| compound | symmetry | system | observed | theory | remark | V/N [Å³ per atom] |
|---|---|---|---|---|---|---|
| Y2LuAlS6 | R3 | - | - | LDA | - | 21.5 |
| CuAgIn2S2Se2 | P1 | - | - | PET-OMAD-S (machine-learned potential) | - | 23.9 |
| W2GeSi3 | Amm2 | - | - | GGA-PBEsol | - | 13.7 |
| Pb3SnTe4 | P4/mmm | - | - | PET-MAD-S 1.6 (machine-learned potential) | - | 34.5 |
| IrPtGe | F-43m | - | - | MS1 | - | 15.6 |
| Sr3CaN2Br2 | R-3m | - | - | r²SCAN | - | 23.4 |
| Au3AgZn2 | P4/mmm | - | - | GGA-PBEsol | - | 15.8 |
| CSi5 | P3m1 | - | - | LDA | - | 16.2 |
| Ti3SO5 | P31m | - | - | LDA+U | - | 13.8 |
| Fe2CuAl3 | P4/mmm | - | - | GGA-PBEsol | - | 11.9 |
| CaIrO3-type MgSiO3 | - | +1% uniaxial strain along [010] | unstrained MgSiO3 (Pbca): volume = 10.39 Å³/atom (diffraction) | WC | - | 8.3 |
| CsK2Br3 | Immm | at 4 GPa | - | GGA-PBEsol | - | 32.6 |
| Ag2CdVTe4 | I-42m | -0.5% uniaxial strain along [001] | - | r²SCAN | - | 31.9 |
| Pd2Si3 | P63/mmc | -1.2% uniaxial strain along [0001] | - | GGA-PBEsol | - | 15.5 |
| InAlB2Sb3P | Pmm2 | - | - | r²SCAN | - | 22.5 |
| Pd5CdP | P4/mmm | - | - | HSE | - | 15.5 |
| TiPt2Se3Te3 | P3m1 | - | - | rev-vdW-DF2 | - | 24.3 |
| Y3As2Bi | P-3m1 | -1.6% biaxial strain in the (0001) plane | - | GGA-PBEsol | - | 25.3 |
| L12 CrPd3 | - | - | - | r²SCAN | not the ground state | 14.7 |
| Ba3La | Cmmm | - | - | r2SCAN+SOC | - | 55.4 |
| W2SO5 | P4mm | - | - | r2SCAN+rVV10 | doubtful: it relaxed to a cell whose proportions differ from the given one's by over 8% | 17.4 |
| Cs3YNb2O8 | P-3m1 | - | - | r²SCAN | - | 20.6 |
| ZrGeO4 | I41/a | - | volume = 10.41 Å³/atom (diffraction) | LDA | - | 10.1 |
| BaMgPd2Zn2 | P-3m1 | +0.5% biaxial strain in the (11-20) plane | - | PET-OMat-S (machine-learned potential) | - | 22.2 |